Computed values

With PBE, we obtain for AlZn (P-6m2, #187) (remark: doubtful: the result may have an error that comes from the set-up or the analysis; without LO-TO splitting) a top optical phonon of 199 cm-1.
Calculations on ZrW2Mo (P2/m, #10) with RPBE yield a lowest optical phonon at the zone centre (negative if imaginary) of 129.4 cm⁻¹.
With PBE0@PBE, we obtain for Al4TeSe2S (P3m1, #156) a computed band gap of 1.9 eV.
With PBE, we obtain for YCd4SbO4 (P4/mmm, #123) an energy of formation of -1.2 eV/atom.
Experimentally, NbN (Fm-3m) has a volume of 10.52 Å³/atom (diffraction). Calculations on cubic NbN with r2SCAN yield a volume of 11 Å³/atom.
With PBEsol, we obtain for SnSi11 (C222, #21) (+0.75% (001) biaxial strain) a volume of 16 Å³/atom.
Calculations on Ga4P3As (Cm, #8) with PBE yield a lattice constant a of 13.05 Å, a lattice constant b of 3.938 Å, a lattice constant c of 6.814 Å, a density of 4.303 g/cm³, a mean distance to the nearest neighbour of 2.393 Å and a β of the conventional cell of 100.1 °.
With r2SCAN, we obtain for KBiHfTiO6 (F-43m) a volume of 13 Å³/atom.
In the lab, AlCu (C2/m) shows a volume of 14.03 Å³/atom (diffraction). Calculations on AlCu (R-3m, #166) with MACE-MPA-0 (machine-learned potential) yield a volume of 14 Å³/atom.
Calculations on ScYSi2O7 (C2, #5) (fixed ScInSi2O7 cell) with PBE yield a hole mass (harmonic mean over directions) of 2.998 m_e.
With optB88-vdW, we obtain for a two-dimensional structure of CoBr2 a net moment of 1.0 μB/atom.
Calculations on CdZnSSe (P3m1, #156) (-2% (0001) biaxial strain) with PBEsol yield a mean electron mass of 0.08 m_e.
With PBE, we obtain for CuIn5S4Se4 (Cmm2, #35) a volume of 27 Å³/atom.
Experimentally, SrZrO3 (Pnma) at ambient pressure has a volume of 13.79 Å³/atom (diffraction). Calculations on cubic SrZrO3 (Pm-3m) (at 2.5 GPa) with rigid-ion Morse (force field) yield a volume of 14 Å³/atom.
Experiment gives unstrained NiF2 (rutile, P42/mnm) an ordered moment of 2 μB (for Ni). Calculations on rutile NiF2 (P42/mnm) (+1.6% biaxial strain in the (001) plane) with r2SCAN+rVV10 yield a largest spin moment on one atom of 1.741 μB.
With PBE+D3(BJ), we obtain for Sn5S2Se8 (P-3m1) a mean electron mass of 0.29 m_e.
With SCAN, we obtain for ReWSe2Te2 (P-6m2, #187) a density of states within about 0.2 eV of the Fermi level of 0.371 states/eV per atom.
Calculations on Si3CSn2 (P3m1, #156) (at a pressure of 8 GPa) with LDA yield a density of states within about 0.2 eV of the Fermi level of 0.356 states/eV per atom.
With SevenNet-l3i5 (machine-learned potential), we obtain for TiMoN2 (P63/mmc, #194) (remark: without LO-TO splitting) a top optical phonon of 558 cm-1.
Calculations on ZrSi5N8 (R-3m) with WC (remark: doubtful: it includes the strain energy of another functional's geometry) yield an energy of formation of -1.0 eV/atom.
Calculations on Hf5C2N3 (I4/mmm, #139) with PBEsol yield an energy of formation of -1.6 eV/atom.
Calculations on Cd2SeTe (P3m1, #156) (-2% [1-100] uniaxial strain) with PBEsol yield a mean transverse strain of 0.699 %.
Calculations on HfO2 (Pca21) (+1.6% uniaxial strain along [010]) with SCAN yield a mean electron mass of 1.83 m_e.
Calculations on MnIr3 (Cmcm, #63) (-2% (001) biaxial strain) with PET-OMat-S (machine-learned potential) yield an energy relative to the unstrained cell of 18.76 meV/atom and a mean in-plane stress, positive in tension of -11.47 GPa.
With AM05, we obtain for Pt2CoIrSi4 (Pm) a density of states within about 0.2 eV of the Fermi level of 0.193 states/eV per atom.
With MACE-MPA-0 (machine-learned potential), we obtain for LaFeGa2O6 (I-42m, #121) (remark: without LO-TO splitting) a top optical phonon of 721 cm-1.
With PBEsol, we obtain for LiBiSe2 (R3m) a density of 5.259 g/cm³, a mean distance to the nearest neighbour of 2.598 Å, a lattice constant a of 4.795 Å, a lattice constant c of 17.79 Å and a mean distance from the Li site to its 4 nearest neighbours of 2.730 Å.
With LDA, we obtain for CaCdSi2O6 (C2/c, #15) a computed smallest direct gap of 3.891 eV.
Calculations on BaSrH4 (P4/mmm) with PET-MAD-S 1.6 (machine-learned potential) yield a lowest optical phonon at the zone centre (negative if imaginary) of 108.0 cm⁻¹.
With TPSS, we obtain for half-Heusler IrMnSb (+2.4% [001] uniaxial strain) a density of states within about 0.2 eV of the Fermi level of 0.498 states/eV per atom, a mean Fermi velocity of 4.172 10⁵ m/s, a spin polarisation near the Fermi level of 42.13 % and a largest spin moment on one atom of 3.284 μB.
Calculations on Fe2HF (P-4m2, #115) (at a pressure of 6 GPa) with MACE-MPA-0 (machine-learned potential) (remark: doubtful: it relaxed to a cell whose proportions differ from the given one's by over 8%) yield a volume of 12 Å³/atom.
With PBEsol, we obtain for ferroelectric LiTaO3 (R3c, #161) ((0001)-plane biaxial strain: +2.4%, cell clamped out of plane) (remark: without LO-TO splitting) a top optical phonon of 889 cm-1.